- triclinic Sr2CrN3 (space group P-1), pressurized to 6 GPa: DFT-PBEsol cell volume per atom 14.4 A^3/atom [lab value: Sr2CrN3 (P-1) at ambient pressure: volume 15.60 Å³/atom (173 K, diffraction)]
- orthorhombic Pb2Si (space group Imm2), [100] axis strained uniaxially by -0.75%: DFT (r2SCAN) cell volume per atom 33.5 A^3/atom